When the (001) surface of ordered Ge0.5Si0.5O2 (P-42_1m) (16.7 Å thick) is calculated with PBEsol, the surface energy is 2.7 J/m2.
When galena (PbS) (Fm-3m) is calculated with PBEsol, the calculated band gap is 0.2 eV. When it is measured, the band gap is 0.41 eV (cubic, 298 K).
When SnPbFeTaO6 (F-43m) is calculated with r2SCAN (remark: not the ground state), the largest spin moment on one atom is 4.145 μB.
When the (10-10) surface of HfN (P63/mmc) (5.4 Å film) is calculated with PBEsol, the mean distance to the nearest neighbour is 2.160 Å, the distance between the film's outermost nuclei is 3.985 Å and the shortest distance between two atoms is 2.140 Å.
We ran PBE on the point defect Cu_Zn (next to 1 Se and 3 Te) in CdZnSeTe (P1) (1/6 substitution) (remark: doubtful: it includes the strain energy of another functional's geometry) and found that its substitution energy is 1.1 eV.
When L12 AgPd3 is calculated with PBE, the density of states within about 0.4 eV of the Fermi level is 0.990 states/eV per atom, the shear modulus (Hill average) is 44.66 GPa, the Young's modulus (Hill average) is 121.6 GPa, the highest zone-centre vibration of the computed cell is 200.4 cm⁻¹, the Poisson's ratio (Hill average) is 0.361 and the longitudinal speed of sound in a polycrystal is 4.281 km/s.
We ran r2SCAN on the point defect Co_Fe in TiFe (Pm-3m) (25% Co doping) and found that its density of states within about 0.4 eV of the Fermi level is 0.527 states/eV per atom, its spin polarisation near the Fermi level is 29.13 %, its net spin moment of the cell is 1.133 μB and its largest spin moment on one atom is 1.198 μB.
When ordered Sn0.875Ge0.125 (P-43m) is calculated with PBE, the volume is 35 Å³/atom.
We ran r2SCAN on the point defect Sn_In (site 6 of 6) in In6N5P (P3m1) (5.56% Sn doping) and found that its density of states within about 0.4 eV of the Fermi level is 0.075 states/eV per atom.
We ran PET-OMAD-S (machine-learned potential) on the (11-20) surface of In2NP (P3m1) (5.7 Å thick) and found that its surface energy is 0.6 J/m2.
We ran SevenNet-0 (machine-learned potential) on the (010) surface of Cu2GeSe3 (Cc) (5.9 Å film) and found that its surface energy is 0.2 J/m2.
We ran SevenNet-l3i5 (machine-learned potential) on SrCoNiAs2 (I-4m2) and found that its bulk modulus is 55 GPa.
When the point defect O_N (site 3 of 6) in Hf2TiNb3N6 (P3m1) (4.17% O doping) is calculated with r2SCAN, the density of states within about 0.4 eV of the Fermi level is 0.299 states/eV per atom.
We ran PBE on ordered Ga0.2Al0.8P (Cm) and found that its lattice constant a is 6.742 Å, its lattice constant b is 3.893 Å and its lattice constant c is 16.05 Å.
When HfPt2Se5Te (Cm) is calculated with r2SCAN+D3(BJ), the lattice constant a is 18.86 Å, the lattice constant b is 3.755 Å, the lattice constant c is 6.029 Å, the density is 8.490 g/cm³, the mean distance to the nearest neighbour is 2.550 Å and the β of the conventional cell is 91.35 °.
We ran r2SCAN+D3(BJ)-ATM on PtSeTe (P3m1) and found that its volume is 23 Å³/atom.
When PbSiGeC (I2_12_12_1) is calculated with PBE, the density of states within about 0.4 eV of the Fermi level is 0.101 states/eV per atom.
We ran PBE+U on the (100) surface of ordered Zr0.5Ti0.5O2 (Pmn2_1) (3.9 Å thick) (remark: doubtful: it includes the strain energy of another functional's geometry) and found that its surface energy is 0.5 J/m2.
When ordered Mg0.5Cd0.5Te (R3m) is calculated with PBE0, the calculated widest gap near the Fermi level is 3.003 eV and the calculated gap between filled and empty levels is 3.003 eV.
We ran r2SCAN on the (111) surface of fcc Ni (10.0 Å thick) and found that its net moment is 0.7 μB/atom.
We ran GFN1-xTB (tight binding) on ordered Si0.875Ge0.125 (P-43m) and found that its volume is 22 Å³/atom.
When the (11-20) surface of In3Al2P4As (R3m) (8.1 Å thick) is calculated with PBEsol+D3(BJ) (remark: doubtful: it includes the strain energy of another functional's geometry), the surface energy is 1.0 J/m2.
We ran PBEsol on the (11-20) surface of ordered Sn0.5Si0.5C (R3m) (5.0 Å thick) and found that its surface energy is 1.9 J/m2.
We ran vdW-DF-cx on the point defect Va_Ta[0] (site 1 of 3) in Ta3NbTi2C6 (Pm) (24-atom simulation cell) and found that its density of states within about 0.4 eV of the Fermi level is 0.254 states/eV per atom.
When the (0001) surface of hexagonal-diamond Ge (P6_3/mmc) (13.4 Å film with H-terminated surfaces) is calculated with HSE06, the calculated smallest direct gap is 0.617 eV.
When Ge3Sb2Se3Te3 (Cm) is calculated with LDA (remark: doubtful: it includes the strain energy of another functional's geometry), the energy of formation is -0.1 eV/atom.
When the (100) surface of tetragonal BaNi2As2 (I4/mmm) (12.2 Å thick) is calculated with PBEsol, the calculated band gap is 0.0 eV. As measured, bulk BaNi2As2 (I4/mmm) has a band gap of 0 eV (metallic, no gap).
When the (100) surface of Pb5S4Se (C2/m) (12.3 Å film) is calculated with PW91, the calculated band gap is 1.0 eV.
When the point defect N_O (site 6 of 8) in W2TiMoO8 (Cm) (4.17% N doping) is calculated with r2SCAN+rVV10, the density of states within about 0.4 eV of the Fermi level is 0.228 states/eV per atom.
When a (110)-oriented film of MgAg2La (around 10 Å in thickness, indices relative to the ordered structure's axes, outermost La exchanged for Pb) is calculated with PBEsol, the mean distance to the nearest neighbour is 2.956 Å, the height between the outermost atoms is 7.329 Å and the distance from a replaced site to the nearest atom of the rest of the film is 2.921 Å.
When the (0001) surface of RbSn3 (P6_3/mmc) (10.7 Å thick) is calculated with PBEsol, the electron affinity is 3.3 eV.
We ran LDA on the point defect As_Se in 2H-WSe2 (-0.5% biaxial strain in the (0001) plane, 1/16 doping) (remark: doubtful) and found that its net spin moment of the cell is 0.001 μB and its largest spin moment on one atom is 0.000 μB.